DFT results

HSE gives the (110) surface of BaCuBi in I41md (6.6 Å film) (remark: doubtful: it includes the strain energy of another functional's geometry) a surface energy of 0.48 J/m2.

r²SCAN predicts that MnCo<sub>4</sub>Ni<sub>4</sub> in I4/mmm, No. 139 has an elastic constant C13 of 170.8 GPa, an elastic constant C33 of 275.1 GPa, an elastic constant C44 of 138.4 GPa, a largest spin moment on one atom of 3.563 μB, a Poisson's ratio (Hill average) of 0.304 and a longitudinal speed of sound in a polycrystal of 6.003 km/s.

SevenNet-0 (machine-learned potential) predicts that TiRuRhIn in F-43m has a lowest optical phonon at the zone centre (negative if imaginary) of 69.58 cm⁻¹.

GGA-PBEsol predicts that a vanadium-for-Nb substitution (site 2 of 3) in Nb<sub>5</sub>SnGe<sub>2</sub> in Fmmm, No. 69 (1 of 20 replaced) has a density of states within about 0.4 eV of the Fermi level of 0.482 states/eV per atom.

optB88-vdW gives a Ru-for-Fe substitution in TiFePt<sub>2</sub> in P4/mmm, No. 123 (1 of 8 replaced) (remark: doubtful) a density of states within about 0.4 eV of the Fermi level of 0.579 states/eV per atom, a spin polarisation near the Fermi level of -68.10 %, a net spin moment of the cell of 14.8 μB and a largest spin moment on one atom of 2.505 μB.

GGA-PBEsol gives Ag<sub>3</sub>AuSn in Cm, No. 8 a bulk modulus of 113 GPa.

GGA-PBEsol gives Sm<sub>2</sub>Ti<sub>2</sub>O<sub>5</sub>S<sub>2</sub> in I4/mmm, No. 139 a lattice constant a of 3.793 Å, a lattice constant c of 22.82 Å, a density of 5.467 g/cm³, a mean distance to the nearest neighbour of 2.158 Å and a shortest distance between two atoms of 1.795 Å. Experiment gives it a = 3.819, c = 22.964 Å (diffraction).

N12 gives the (101) surface of UCuSb2 in P4/nmm (11.7 Å film) a net magnetic moment of 0.61 μB/atom.

HSE12s gives BeHg3S4 in P-43m a calculated band gap of 1.51 eV.

GGA-PBEsol predicts that a H-for-C substitution (4-fold site) in Al<sub>8</sub>C<sub>3</sub>N<sub>4</sub> in R-3m, No. 166 (1 of 9 replaced) has a density of states within about 0.4 eV of the Fermi level of 0.046 states/eV per atom.

r2SCAN+D3(BJ)-ATM predicts that C substituting for N in La3NTe3 in C2/m (1 in 4) has a net spin moment of the cell of 1 μB and a largest spin moment on one atom of 0.273 μB.

GGA-PBEsol gives HfCrP (001) in Pnma, No. 62 (11.2 Å thin film) a net magnetic moment of 0.10 μB/atom.

HSE predicts that UHg<sub>2</sub> (11-20) in P6/mmm, No. 191 (7.6 Å thin film) has a net magnetic moment of 1.14 μB/atom.

rev-vdW-DF2 gives the neutral Be self-interstitial in BeCdSe<sub>2</sub> in P-4m2, No. 115 (32-atom supercell, referenced to the pure elements) (remark: doubtful: it includes the strain energy of another functional's geometry) a formation energy of 2.25 eV.

r²SCAN predicts that Ga substituting for Sn in Ag3SnSe3 in R-3 (1 in 4) has a lattice constant a of 7.281 Å, a lattice constant c of 21.53 Å, a mean distance from the doped site to its 6 nearest neighbours of 2.696 Å and a change in volume per atom of -1.073 %.

HSEsol predicts that Sn<sub>2</sub>Ge<sub>3</sub>S<sub>2</sub>Se<sub>3</sub> (010) in Cm, No. 8 (7.9 Å thin film) has a calculated band gap of 1.23 eV.

r²SCAN gives a neutral Ag vacancy (5-fold site) in Sr<sub>2</sub>Ag<sub>3</sub>In<sub>4</sub>Sn in P-4m2, No. 115 (supercell of 30 atoms) a mean outward shift of the defect site's first shell of neighbours of -0.132 Å and a largest shift of a host atom of 0.214 Å.

PET-MAD-S 1.6 (machine-learned potential) predicts that Na<sub>2</sub>AgCl<sub>3</sub> in Immm, No. 71 has a lowest optical phonon at the zone centre (negative if imaginary) of 62.85 cm⁻¹.

AM05 predicts that Ti<sub>2</sub>Rh in I4/mmm, No. 139 has a density of states within about 0.4 eV of the Fermi level of 0.664 states/eV per atom.

TM gives a neutral As vacancy (site 6 of 6) in In6GaPAs6 in Imm2 (28-atom cell, from the pure elements) (remark: doubtful: it includes the strain energy of another functional's geometry) a formation energy of 2.17 eV.

rSCAN predicts that Na<sub>3</sub>H<sub>2</sub>I in Immm, No. 71 has a calculated band gap of 4.08 eV.

r2SCAN+rVV10 gives CaW<sub>2</sub>B<sub>6</sub> in Immm, No. 71 a density of states within about 0.4 eV of the Fermi level of 0.263 states/eV per atom.

PET-OMat-S (machine-learned potential) predicts that Hf5MoRu4 in P4/mmm has a lowest optical phonon at the zone centre (negative if imaginary) of 44.11 cm⁻¹.

r²SCAN predicts that the neutral Cd self-interstitial in CdZn<sub>3</sub>O<sub>4</sub> in P2<sub>1</sub>, No. 4 (32-atom supercell, referenced to the pure elements) has a formation energy of 1.94 eV.